- ZrSn4S8Se2 (P3m1, trigonal), +1.5% biaxial strain in the (0001) plane, other dimensions held: HSE06@PBE calculated minimum direct band gap 1.992 eV
- SrSm (R-3m, rhombohedral): DFT-PBE V/N 47.1 Å3/atom
- MoTaAs3 (C2/m, monoclinic), -0.5% uniaxial strain along [100]: PW91 calculated electronic band gap 0.00 eV
- Ag3Cu3Sn2 (Pmm2), -2% biaxial strain in the (001) plane: DFT-PBEsol V/N 16.0 Å3/atom
- AuLi3Se2 (Cmme, orthorhombic): DFT-PBEsol calculated electronic band gap 1.31 eV
- PbNb2O6 (R3, rhombohedral), +1.5% biaxial strain in the (0001) plane: GLLB-SC (remark: doubtful) average electron effective mass 4.60 mₑ
- Ga2BP3 (Imm2, orthorhombic), +3% biaxial strain in the (001) plane, other dimensions held: DFT-PBEsol (remark: doubtful) ⟨ε∞⟩ 11.16, n_avg (long-wavelength limit, mean over directions) 3.341
- SnCuS2 (P4mm): rev-vdW-DF2 calculated electronic band gap 0.00 eV
- BaPdS2 (Imma, orthorhombic): DFT-PBEsol formation energy -1.08 eV per atom
- half-Heusler TaFeSb: DFT-r2SCAN elastic tensor component C44 82.67 GPa, Poisson's ratio (Voigt–Reuss–Hill average) 0.279, polycrystalline longitudinal elastic wave velocity vl 5.277 km s⁻¹, polycrystalline shear wave velocity 2.921 km s⁻¹, θD from elastic constants 374.9 K
- Li3SbNi2O6 (C2/c, monoclinic): DFT-PBE V/N 9.9 Å3/atom; vs expt.: Li3SbNi2O6 (C2/m): volume 9.40 Å³/atom (298 K, diffraction)
- ordered AgCl0.5Br0.5 (R-3m, rhombohedral), +1.5% biaxial strain in the (0001) plane: DFT-PBE (remark: without LO-TO splitting) maximum zone-center phonon frequency (no LO-TO splitting) 148 cm-1
- Sr2ScNbO6 (P4/mmm, tetragonal): MACE-MPA-0 (machine-learned potential) elastic tensor component C44 66.42 GPa, Poisson's ratio (Voigt–Reuss–Hill average) 0.260, polycrystalline longitudinal elastic wave velocity vl 7.265 km s⁻¹, polycrystalline shear wave velocity 4.139 km s⁻¹, θD from elastic constants 570.7 K
- ordered NbWS0.5Se3.5 (Pm, monoclinic), -1% biaxial strain in the (001) plane: PBE+D3(BJ) near-Fermi-level density of states (DOS, window half-width ≈ 0.4 eV) 0.450 states/eV per atom, ΔE vs. the undeformed cell 2.928 meV atom⁻¹, mean in-plane stress σ∥ (positive = tensile) -2.241 GPa
- TaSbO5 (Cmmm, orthorhombic): DFT-r2SCAN (remark: doubtful) hole effective mass mh* harmonically averaged over directions 1.397 mₑ
- AsI3 (P63), on the lattice of PI3: HSE06@PBE calculated electronic band gap 2.68 eV; vs expt.: unstrained AsI3 (R-3): band gap 2.31 eV (90 K, indirect, optical absorption)
- Mg5HgS6 (P3m1, trigonal): PET-OMat-S (machine-learned potential) (remark: without LO-TO splitting) maximum zone-center phonon frequency (no LO-TO splitting) 381 cm-1
- Cs2PtC2 (P-3m1, trigonal), +4.5% uniaxial strain along [0001], other dimensions held: DFT-PBEsol average electron effective mass 0.42 mₑ
- PtSi (P63mc, hexagonal): revPBE near-Fermi-level density of states (DOS, window half-width ≈ 0.2 eV) 0.325 states/eV per atom, average vF 9.312 10⁵ m/s
- ordered W0.5Mo0.5Te2 (C2/m, monoclinic), +1.6% uniaxial strain along [001]: rev-vdW-DF2 ΔE vs. the undeformed cell 2.316 meV atom⁻¹, stress along the uniaxial loading direction (positive for tension) 1.851 GPa
- InH2F (P4/mmm, tetragonal), +1.5% uniaxial strain along [001], other dimensions held: DFT-r2SCAN near-Fermi-level density of states (DOS, window half-width ≈ 0.2 eV) 0.059 states/eV per atom, ΔE vs. the undeformed cell 2.178 meV atom⁻¹, stress along the uniaxial loading direction (positive for tension) 3.395 GPa
- ordered W0.5Mo0.5SSe (Cm, monoclinic), +1% biaxial strain in the (100) plane: DFT (LDA) calculated electronic band gap 0.60 eV; vs expt.: W0.5Mo0.5SSe (alloy, P63/mmc): optical gap 1.74 eV (nanostructure, UV-Vis absorbance)
- BaSrTiZrO6 (F-43m): DFT-PBEsol V/N 13.3 Å3/atom
- TaNbN2 (P-6m2), +4.5% uniaxial strain along [11-20]: DFT-PBEsol length of lattice vector c 11.39 angstrom, D_calc 11.49 g/cm³, nearest-neighbor distance averaged over all atoms 2.198 angstrom, shortest center-to-vertex distance in the Ta coordination polyhedron 2.194 angstrom, d_max from Ta to its first coordination shell 2.249 angstrom, average strain perpendicular to the loading direction -0.968 %